| crystal | space group | system | expt. | theory | heat of formation [eV per atom] |
|---|---|---|---|---|---|
| NiSnO3 | R-3 | - | - | r²SCAN+U | -1.62 |
| OsIn32As7P24 | P2 | - | - | r²SCAN+rVV10 | -0.26 |
| grattarolaite (Fe3O7P) | No. 160 | - | - | r2SCAN meta-GGA | -1.92 |
| Cu17Sn2 | R-3m | - | - | r2SCAN meta-GGA | 0.10 |
| rhombohedral Ge3Te4 | No. 166 | - | - | optB88-vdW | -0.05 |
| rhombohedral yttrium sulfide Y2S | No. 166 | - | - | r2SCAN meta-GGA | -1.48 |
| orthorhombic Hf-Zr-Bi compound HfZr2Bi3 | No. 63 | - | - | r2SCAN meta-GGA | -0.41 |
| rhombohedral As24Ga31ReSb8 | No. 160 | - | - | r2SCAN meta-GGA | -0.32 |
| orthorhombic zirconium gallium germanide ZrGaGe | No. 63 | - | - | r2SCAN meta-GGA | -0.60 |
| tetragonal Ge8NNi24 | No. 123 | spin-paired calculation | - | r2SCAN meta-GGA | -0.15 |
| CaFeP2O7 | P-1 | - | - | r²SCAN+U | -2.67 |
| Mn4Al11 | P-1 | - | formation enthalpy -318.1 kJ/mol | r2SCAN meta-GGA | -0.22 |
| rhombohedral cobalt copper silicide Co2CuSi4 | No. 166 | spin-paired calculation | - | r2SCAN meta-GGA | -0.14 |
| orthorhombic rubidium copper vanadium sulfide RbCu2VS4 | No. 40 | - | - | r2SCAN meta-GGA | -0.99 |
| Sr2IrNbO6 | P21/c | no spin | - | r2SCAN meta-GGA | -2.62 |
| monoclinic lithium aluminum vanadium oxide Li3Al2VO6 | No. 12 | - | - | r2SCAN meta-GGA | -2.80 |
| hexagonal Y-Al compound Y5Al3 | No. 193 | - | - | r²SCAN+rVV10 | -0.33 |
| monoclinic Li-Ag-Zn compound Li3AgZn | No. 11 | - | - | r2SCAN meta-GGA | -0.15 |
| orthorhombic Rh-Pd-Bi compound RhPd2Bi | No. 51 | - | - | r²SCAN+rVV10 | -0.15 |
| orthorhombic Ta-Nb-Co compound Ta3NbCo2 | No. 74 | - | - | r2SCAN meta-GGA | 0.04 |
| VCd8GaSn4Ge2P16 | I-4 | no spin | - | r²SCANh | -0.19 |
| orthorhombic lead titanium oxide Pb3Ti2O7 | No. 36 | - | - | r²SCAN+rVV10 | -2.34 |
| famatinite-type AsCu3Se4 | - | - | formation enthalpy -157.2 kJ/mol, or -0.2037 eV/atom (298 K, EMF) | r2SCAN meta-GGA | -0.20 |
| Cu2CdSiS4 | Pmn21 | - | - | r²SCAN+rVV10 | -0.64 |